According to MACE-MPA-0 (machine-learned potential), SnGe₂Sb₂Se₆ (R3m, #160) (remark: doubtful: it includes the strain energy of another functional's geometry) has a formation energy of -0.24 eV/atom. Experiment gives LuH2 (Fm-3m) a formation enthalpy of -49.5 kcal/mol (from dissociation pressures). According to DFT (PBEsol), fluorite-type lutetium dihydride has a formation energy of -0.74 eV/atom. At the DFT (PBEsol) level, olivine LMP (-3% uniaxial strain parallel to [001]) (remark: not the ground state) shows a longest distance from O to its first shell of neighbours of 1.564 Å and a mean transverse strain of 0.733 %. According to DFT (PBEsol), SnInAg₂ (P3m1, #156) (under biaxial strain of +2% in the (0001) plane) has a strain normal to the (0001) plane of -1.694 %. According to B3LYP, GaIn₅P₆ (P3m1, #156) has a theoretical band gap of 1.43 eV. At the DFT (r2SCAN) level, elpasolite cesium lithium yttrium chloride shows a static dielectric constant of 9.5. At the DFT (PBEsol) level, an isolated sheet of TiZr₂S₃Se₃ shows an ionization potential of 5.57 eV. As measured, PdBi2 (I4/mmm) has a volume of 24.46 Å³/atom (diffraction). At the PBE+D3(BJ) level, PdBi₂ (I4/mmm, #139) shows a volume of 24.1 Å³/atom.